{"formula": "AgTaO3", "sg": "R-3c", "xc": "HSE06 hybrid DFT", "atomic volume [Å³/atom]": 12.2, "experiment": "AgTaO3 (R3c): volume 12.10 Å³/atom (diffraction)"}
{"formula": "ordered MgSe₀.₅S₀.₅", "sg": "Pnma", "xc": "SCAN", "atomic volume [Å³/atom]": 24.9}
{"formula": "AgBeGaTe₃", "sg": "Cc", "xc": "r2SCAN+rVV10", "atomic volume [Å³/atom]": 27.3}
{"formula": "NaTi9Ta4NS25", "sg": "P3", "xc": "r2SCAN meta-GGA", "atomic volume [Å³/atom]": 22.2}
{"formula": "Hg4Cd5Se4S5", "sg": "C222", "xc": "r2SCAN+rVV10", "atomic volume [Å³/atom]": 26.7}
{"formula": "EuB₂O₄", "sg": "R-3", "xc": "r2SCAN meta-GGA", "atomic volume [Å³/atom]": 12.3, "experiment": "EuB2O4 (Pbcn): volume 12.34 Å³/atom (diffraction)"}
{"formula": "βII-Li₂FeSiO₄", "xc": "r2SCAN+U", "atomic volume [Å³/atom]": 10.3, "experiment": "volume 10.44 Å³/atom (diffraction)"}
{"formula": "Mg2HfZrO6", "sg": "R3", "xc": "r2SCAN meta-GGA", "atomic volume [Å³/atom]": 11.4}
{"formula": "CuAl₃O₆", "sg": "R-3", "xc": "r2SCAN+U", "atomic volume [Å³/atom]": 8.8}
{"formula": "BeSiP₂", "sg": "P-4m2", "xc": "r2SCAN meta-GGA", "atomic volume [Å³/atom]": 16.6}
{"formula": "Ag2Nb2O7", "sg": "R3m", "xc": "r2SCAN meta-GGA", "atomic volume [Å³/atom]": 12.8}
{"formula": "AgIn₁₅Sn₁₆O₅₆", "sg": "R-3m", "xc": "r2SCAN meta-GGA", "atomic volume [Å³/atom]": 12.2}
{"formula": "TlCu₂O₄", "sg": "I4₁/a", "xc": "r2SCAN+U+rVV10", "atomic volume [Å³/atom]": 10.8}
{"formula": "Cr₄ZrN₅", "sg": "R-3m", "xc": "r2SCAN meta-GGA", "atomic volume [Å³/atom]": 9.5}
{"formula": "BeGe₂₀Si₁₀N₄₀", "sg": "Pm", "xc": "r2SCAN meta-GGA", "atomic volume [Å³/atom]": 11.5}
{"formula": "CoGa₃Si₂O₁₀", "sg": "P2₁2₁2", "xc": "r2SCAN meta-GGA", "atomic volume [Å³/atom]": 11.3}
{"formula": "LiVO2(OH)2", "sg": "C2/c", "xc": "r2SCAN+rVV10", "atomic volume [Å³/atom]": 8.8}
{"formula": "MnCo₈", "sg": "I4/mmm", "xc": "r2SCAN meta-GGA", "atomic volume [Å³/atom]": 11.1}
{"formula": "Ba₂CaCu₂Si₂", "sg": "R-3m", "xc": "rev-vdW-DF2", "atomic volume [Å³/atom]": 28.1}
{"formula": "Sr₂BiI", "sg": "C2/c", "xc": "r2SCAN+rVV10", "atomic volume [Å³/atom]": 39.8}
{"formula": "Ir₂BeSi", "sg": "P2₁", "xc": "r2SCAN meta-GGA", "atomic volume [Å³/atom]": 12.4}
{"formula": "SrTiO₂F", "sg": "Pnma", "xc": "r2SCAN meta-GGA", "atomic volume [Å³/atom]": 12.8}
{"formula": "La₆Zn₂O₆Te₂Se₃", "sg": "I-4m2", "xc": "r2SCAN meta-GGA", "atomic volume [Å³/atom]": 21.9}
{"formula": "Ag₁₁AuV₁₂F₇₂", "sg": "P2/m", "xc": "r2SCAN meta-GGA", "atomic volume [Å³/atom]": 14.3}